Formula, Symmetry, experiment, Theory, Volume [Å³/atom]
orthorhombic copper germanium selenide, -, "Cu2GeSe3 (Cc): volume = 21.48 Å³/atom (293 K, diffraction)", HSE12s, 21.9
CsRbCa2P2, P4mm, -, PET-MAD-S 1.6 (machine-learned potential), 33.9